Lu₂MoO₅ (No. 12) by r2SCAN => computed band gap 0.00 eV
SrCeBiAuO₆ (No. 6) by r2SCAN => density 8.15 g/cm³, cohesive energy 4.97 eV/atom
KYSn₄S₁₀ (No. 12) by r²SCAN+rVV10 => magnetic moment 0.00 μB per atom
HfCoSn (P-62m) by r2SCAN => volume 17.2 Å³ per atom
CaY2Ag2O5 (Pmmn) by r2SCAN => density 5.81 g/cm³, energy above competing phases 126 meV/atom, cohesive energy 5.53 eV/atom
cubic germanium telluride (No. 225) by the RPA on the bulk modulus (on r²SCAN's orbitals) => bulk modulus by the RPA 56 GPa; vs experiment: GeTe (rhombohedral, R3m): bulk modulus = 38.7 GPa (ceramic, 300 K, derived from ultrasonic sound velocities)
Sr₃MnAsF₅ (No. 186) by LDA+U, by the generalised Bloch theorem => gain of a spin spiral over the lowest collinear order, by the generalised Bloch theorem 6.9 meV per magnetic atom, period of the spin spiral, by the generalised Bloch theorem 6 Å
Lu3MgN (Pm-3m) by r2SCAN => bulk modulus 87 GPa
BiPd2ZrS6 (P21/c), no spin by r²SCAN+rVV10 => computed least direct gap 0.39 eV
SrYO(BO3) (Pnma) by r2SCAN => volume 13.7 Å³ per atom
Ag₃AlGe₂ (No. 11) by r2SCAN => volume 19.0 Å³ per atom
CaMo (Cmcm) by r2SCAN => density 3.88 g/cm³, energy above competing phases 68 meV/atom, cohesive energy 3.79 eV/atom, states at Fermi level 0.59 per eV per atom
Mg₂BeSi₃N₆ (No. 1) by G0W0@r²SCAN => computed excess of the least direct gap over the band gap by G0W0, before the exciton 0.24 eV
Ag₃NiNbO₅ (No. 2) by r²SCAN+U (remark: the magnetic order is undecided) => magnetic moment 0.20 μB per atom
tungsten dinitride (No. 102), treated as non-magnetic by r2SCAN => formation energy -0.34 eV per atom
ScMnAl₂Si₂ (No. 194) by r2SCAN => formation energy -0.45 eV per atom
AgGeF₃ (No. 61) by r2SCAN => formation energy -1.92 eV per atom
Nb₂VSe₈S(101̄) (No. 11) by r²SCAN+rVV10 => surface energy 0.20 J/m²
Ba₂CrRuO₆ (No. 187) by r²SCANh => band gap by r2SCANh 1.59 eV, excess of the least direct gap over the band gap by r2SCANh 0.01 eV
NiGa₃O₃ (No. 150) by r2SCAN => volume 11.1 Å³ per atom
Hf₂W₂MoTc₂Zn (No. 123) by r2SCAN => shear modulus 110 GPa, Young's modulus 282 GPa
Fe₂CoIr₃(310) (No. 65) by r2SCAN => surface energy 2.77 J/m²
TcCCl₇ (No. 14) by r²SCAN+rVV10 => volume 23.8 Å³ per atom
TaNb₃V₂Se₁₆S₂ (No. 6) by r²SCAN+rVV10 => magnetic moment 0.00 μB per atom